Simulation summary

[DD-RSH-CAM with spin-orbit coupling] ThOS (space group P4/nmm, tetragonal), with r2SCAN cell and atomic positions: theoretical energy gap = 2.17 eV [experiment: optical gap = 2.22 eV (at an unstated temperature, by optical absorption, on a single crystal)]
[B3LYP] paramelaconite (Cu₄O₃), with r2SCAN cell and atomic positions: theoretical energy gap = 2.63 eV [experiment: Cu4O3 (paramelaconite, I41/amd): optical gap = 1.75 eV (298 K, approximate, sputtered film, direct allowed transition assumed, Tauc plot)]
[HSE06] wurtzite-stannite Li₂CdGeS₄, with r2SCAN cell and atomic positions: theoretical energy gap = 3.47 eV [experiment: band gap = 3.15 eV]
[PBE0] Na2Mg(CO3)2 (space group R-3): theoretical energy gap = 7.40 eV
[B3LYP] tetragonal CsPb₂Br₅: theoretical energy gap = 4.26 eV [experiment: optical gap = 3.4 eV (tetragonal layered, single crystal, UV-vis absorption)]
[B3LYP] Li2Mo2O5(SeO3)2 (space group Pmn21), on the r2SCAN structure: theoretical energy gap = 4.05 eV
[AM05] Tl2Ba2CaCu2O8 (space group I4/mmm): theoretical energy gap = 0.00 eV
[PBE0] KBaB5O9 (space group P21/c), on the r2SCAN structure: theoretical energy gap = 7.56 eV
[r2SCAN+D4] Eu2ZnGe2OS6 (space group P-421m): theoretical energy gap = 0.16 eV [experiment: band gap = 2.35 eV (powder, diffuse reflectance)]
[G0W0 from PBE] wolframite-type InTaO₄, with r2SCAN cell and atomic positions: theoretical energy gap = 5.41 eV
[HSEsol] FeOCl (space group Pmmn, orthorhombic): theoretical energy gap = 3.15 eV [experiment: band gap = 1.9 eV]
[G0W0 from HSE06] Ba₂YGaTe₅ (space group Cmc2₁, orthorhombic), structure from r2SCAN with the rVV10 vdW correction: theoretical energy gap = 1.63 eV [experiment: band gap = 1.08 eV (powder, diffuse reflectance)]
[PBE0] rutile GeO₂ (space group P4₂/mnm, tetragonal): theoretical energy gap = 4.55 eV [experiment: band gap = 4.68 eV (rutile)]
[HSE06+D3] rhombohedral BiI3 (space group R-3): theoretical energy gap = 3.03 eV [experiment: band gap = 1.7 eV]
[B3LYP] omeiite (OsAs₂): theoretical energy gap = 1.63 eV [experiment: band gap = 0.9 eV (powder, 300 K, optical reflectance)]
[AM05] Cs2AgVS4 (space group Fddd): theoretical energy gap = 1.40 eV
[an optimally tuned hybrid with spin-orbit coupling] Sr₂ZnSn₂OS₆ (space group P4̄2₁m, tetragonal), with r2SCAN cell and atomic positions: theoretical energy gap = 3.94 eV [experiment: band gap = 3.52 eV (tetragonal)]
[PBE0] stephanite (Ag₅SbS₄), with r2SCAN cell and atomic positions: theoretical energy gap = 2.21 eV [experiment: band gap = 1.62 eV (stephanite, powder, diffuse reflectance spectroscopy)]
[PBE] zinc-blende HgSe (space group F4̄3m, cubic): theoretical energy gap = 0.00 eV [experiment: band gap = 0.0 eV (zero-gap material)]
[HSEsol] LBO (LiB₃O₅): theoretical energy gap = 8.29 eV [experiment: optical gap = 8.0 eV (single crystal, absorption edge at 155 nm)]
[HSE06] Na₂O₂ (space group P6̄2m, hexagonal): theoretical energy gap = 3.96 eV
[vdW-DF3-opt2] marcasite-type RuP₂ (space group Pnnm, orthorhombic): theoretical energy gap = 0.48 eV [experiment: optical gap = 1.0 eV (ceramic, 298 K, approximate, sintered, diffuse reflectance)]
[PBE0] PtAs₂ (space group Pa3̄, cubic): theoretical energy gap = 1.23 eV [experiment: band gap = 0.8 eV (polycrystal, thermal gap, approximate, sintered sample, from 700-1000 K data, resistivity vs temperature)]
[revPBE] Pb₂VO₂(SeO₃)₂Cl (space group P2₁, monoclinic) (remark: it relaxed far from the starting structure): theoretical energy gap = 1.56 eV [experiment: Pb2VO2(SeO3)2Cl (monoclinic): band gap = 2.41 eV]
[G0W0 from r2SCAN] Zn₂P₂S₆ (space group C2/m, monoclinic), structure from r2SCAN with the rVV10 vdW correction: theoretical energy gap = 3.50 eV [experiment: band gap = 3.5 eV]
[rev-vdW-DF2] orthorhombic Ag₂CrO₄: theoretical energy gap = 1.23 eV [experiment: band gap = 1.69 eV (orthorhombic, powder, 300 K, UV-vis diffuse reflectance)]
[r2SCANh] RbCoF3 (space group Pm-3m): theoretical energy gap = 3.83 eV
[B3LYP] cubic La₂O₃ (space group Ia3̄, cubic): theoretical energy gap = 5.27 eV [experiment: La2O3 (C-form, Ia-3): optical gap = 5.6 eV (film, onset of strong absorption, UV absorption edge)]
[PBE+D3] 3C-SiC (space group F-43m): theoretical energy gap = 1.35 eV [experiment: band gap = 2.3 eV (β (cubic, 3C))]
[r2SCANh] CsVO₃ (space group Pbcm, orthorhombic): theoretical energy gap = 4.45 eV [experiment: optical gap = 3.4 eV (absorption edge, approximate)]
[CAM-B3LYP] Pb₇Bi₄Se₁₃ (space group C2/m, monoclinic), structure from r2SCAN with the rVV10 vdW correction: theoretical energy gap = 3.17 eV [experiment: optical gap = 0.23 eV (at an unstated temperature, by diffuse reflectance)]
[HSE06+D3] Ba₃NiSb₂O₉ (space group P6₃mc, hexagonal): theoretical energy gap = 2.69 eV